spodumene (LiAlSi₂O₆); BEEF-vdW; isotropic shear modulus 73.7 GPa; isotropic Young's modulus 186 GPa; isotropic Poisson's ratio 0.261; elastic constant C11 201 GPa; elastic constant C12 78.2 GPa; elastic constant C13 99.5 GPa; vs measured: shear modulus 72 GPa (spodumene, single crystal, 298 K, isotropic average), Poisson's ratio 0.26 (spodumene, isotropic Voigt-Reuss-Hill average from single-crystal elastic constants); LiAlSi2O6 (keatite type, P41212): Young's modulus 118 GPa (ceramic)
scheelite ZrGeO₄; PBE0; isotropic shear modulus 99.9 GPa; isotropic Young's modulus 262 GPa; isotropic Poisson's ratio 0.312; elastic constant C11 431 GPa; elastic constant C12 183 GPa; elastic constant C13 142 GPa
tetragonal TlInSe₂; r2SCANh; isotropic shear modulus 14.3 GPa; isotropic Young's modulus 36.8 GPa; isotropic Poisson's ratio 0.284; elastic constant C11 43.7 GPa; elastic constant C12 16.9 GPa; elastic constant C13 15.0 GPa; vs measured: C11 42.11 GPa (single crystal, ultrasonic pulse-echo overlap), C12 12.59 GPa (single crystal, ultrasonic pulse-echo overlap), C13 8.93 GPa (single crystal, ultrasonic pulse-echo overlap)
rock-salt YbS in Fm-3m; rev-vdW-DF2; isotropic shear modulus 54.1 GPa; isotropic Young's modulus 129 GPa; isotropic Poisson's ratio 0.190; elastic constant C11 186 GPa; elastic constant C12 11.3 GPa; elastic constant C13 11.3 GPa
antifluorite Mg₂Sn; GGA-PBEsol; isotropic shear modulus 29.9 GPa; isotropic Young's modulus 73.1 GPa; isotropic Poisson's ratio 0.222; elastic constant C11 77.7 GPa; elastic constant C12 26.9 GPa; elastic constant C13 26.9 GPa; vs measured: shear modulus 34.2 GPa (Voigt average from measured stiffnesses), C11 82.4 GPa (300 K), C12 20.8 GPa (300 K)
gahnite (ZnAl₂O₄); AM05; isotropic shear modulus 105 GPa; isotropic Young's modulus 267 GPa; isotropic Poisson's ratio 0.276; elastic constant C11 288 GPa; elastic constant C12 154 GPa; elastic constant C13 154 GPa; vs measured: shear modulus 95.1 GPa (gahnite, Voigt-Reuss-Hill average, Brillouin scattering), Young's modulus 242 GPa (spinel, ceramic, fully dense), C11 295 GPa (spinel, single crystal, 298 K, Brillouin scattering), C12 163 GPa (spinel, single crystal, 298 K, Brillouin scattering)
chrysoberyl (BeAl₂O₄); BEEF-vdW; isotropic shear modulus 148 GPa; isotropic Young's modulus 361 GPa; isotropic Poisson's ratio 0.219; elastic constant C11 405 GPa; elastic constant C12 115 GPa; elastic constant C13 96.3 GPa; vs measured: shear modulus 160 GPa (chrysoberyl, single crystal, 298 K, isotropic average), Young's modulus 446 GPa, Poisson's ratio 0.3
Ba1 O4 S1 in Pnma; LAK; isotropic shear modulus 19.1 GPa; isotropic Young's modulus 52.0 GPa; isotropic Poisson's ratio 0.362; elastic constant C11 101 GPa; elastic constant C12 58.8 GPa; elastic constant C13 36.1 GPa; vs measured: shear modulus 22.8 GPa (barite, isotropic polycrystal average), Young's modulus 57.8 GPa (barite, polycrystal, natural massive barite), Poisson's ratio 0.318 (295 K, Voigt-Reuss-Hill average of measured elastic constants)
perovskite KNiF₃; vdW-DF3-opt2; isotropic shear modulus 43.1 GPa; isotropic Young's modulus 111 GPa; isotropic Poisson's ratio 0.283; elastic constant C11 162 GPa; elastic constant C12 46.3 GPa; elastic constant C13 46.3 GPa; vs measured: shear modulus 45.6 GPa (cubic perovskite, 298 K, Hill average of measured single-crystal elastic constants, ultrasonic pulse), Poisson's ratio 0.273 (cubic perovskite, 298 K, Hill average of measured single-crystal elastic constants, ultrasonic pulse)
C15 YAl₂; HSEsol; isotropic shear modulus 70.1 GPa; isotropic Young's modulus 166 GPa; isotropic Poisson's ratio 0.184; elastic constant C11 194 GPa; elastic constant C12 34.4 GPa; elastic constant C13 34.4 GPa; vs measured: C11 171 GPa
Cu1 In1 Te2 in I4̄2d; r²SCAN; isotropic shear modulus 21.9 GPa; isotropic Young's modulus 57.1 GPa; isotropic Poisson's ratio 0.306; elastic constant C11 67.5 GPa; elastic constant C12 40.5 GPa; elastic constant C13 39.8 GPa; vs measured: Young's modulus 64 GPa (chalcopyrite, ultrasound), Poisson's ratio 0.313
NdB6 in Pm-3m; HSE06+D3; isotropic shear modulus 123 GPa; isotropic Young's modulus 303 GPa; isotropic Poisson's ratio 0.235; elastic constant C11 514 GPa; elastic constant C12 29.1 GPa; elastic constant C13 29.1 GPa; vs measured: C11 469 GPa (single crystal, 200 K, ultrasonic), C12 73 GPa (single crystal, 200 K, ultrasonic)